DFT results

fcc palladium, +0.75% equibiaxial strain in (111) by MEAM (force field) -> V/N 14.8 A^3/atom; vs expt.: unstrained Pd (Fm-3m): volume 14.71 Å³/atom (diffraction)
Nb2RhNiCu2Al2 in P-4m2 by DFT-r2SCAN -> density ρ 7.830 g/cm3, avg. NN distance rNN 2.616 Å, lattice constant a 4.292 Å, cell parameter along the c axis 6.085 Å, average nearest-neighbor distance at the 14-coordinate Nb site 2.805 Å